DFT results

LaTiVO$_6$ in P$\bar{1}$ by r2SCAN → average volume per atom 14 Å^3/atom
ordered In$_{0.25}$Al$_{0.75}$N in Pmn2$_1$ by r2SCAN → average volume per atom 12 Å^3/atom
MnZr3N5 in P4/m by r2SCAN → average volume per atom 13 Å^3/atom
Y$_2$Zr$_2$O$_2$N$_2$I$_3$F in P$\bar{3}$m1 by r²SCAN+rVV10 → average volume per atom 20 Å^3/atom
MgGa$_2$C$_2$ in P3 by r2SCAN → average volume per atom 15 Å^3/atom
BeF2 in P42/m by r²SCAN0 → average volume per atom 15 Å^3/atom [expt.: BeF2 (P6222): volume 12.43 Å³/atom (diffraction)]
Hf$_3$Ni$_4$Bi$_4$ in I$\bar{4}$2m by r2SCAN → average volume per atom 21 Å^3/atom
Ti$_5$MoC$_2$N$_4$ in P$\bar{3}$m1 by r2SCAN → average volume per atom 10 Å^3/atom
BaZrWN$_4$ in P1 by r2SCAN → average volume per atom 19 Å^3/atom
K$_5$Ti$_6$Te$_{12}$ in Cm by r²SCAN+rVV10 → average volume per atom 30 Å^3/atom
PtHf2S5 in P-3m1 by r²SCAN+rVV10 → average volume per atom 21 Å^3/atom
YCu$_3$O$_6$ in C2/m by r2SCAN → average volume per atom 11 Å^3/atom
Sc$_3$MgPtP$_5$ in Cmcm by r²SCAN+rVV10 → average volume per atom 18 Å^3/atom
Ca3Nd3Cu3AlO12 in P4/nmm by r2SCAN → average volume per atom 12 Å^3/atom
Li$_{19}$Sc$_4$RhGa$_8$ in F$\bar{4}$3m by r2SCAN → average volume per atom 16 Å^3/atom
FeInIrS$_5$ in P2/m by r²SCAN+rVV10 → average volume per atom 19 Å^3/atom